Simulation summary

According to RPBE, C14 Fe2Sc in P63/mmc has a spin moment of Sc of 0.48 μB and a spin moment of Fe of 1.96 μB.

According to MS2, hcp Sc in P63/mmc has a spin moment of Sc of 0.39 μB.

At the optB86b-vdW level, C15 Co2Sc shows a spin moment of Sc of 0.20 μB and a spin moment of Co of 1.02 μB.

Measurements on InSc3 (P63/mmc) find an ordered moment of 0.066 μB (for Sc, magnetisation). According to LAK, hexagonal InSc3 has a spin moment of Sc of 0.45 μB.

At the vdW-DF2 level, C15 Ni2Sc shows a spin moment of Sc of 0.00 μB and a spin moment of Ni of 0.00 μB.